Calculated properties

formula; case; measured; method; volume [Å³/atom]
27H-silicon carbide; -0.5% biaxial strain parallel to (0001); unstrained SiC (R3m): volume = 10.33 Å³/atom (diffraction); r2SCAN+D3(BJ)-ATM; 10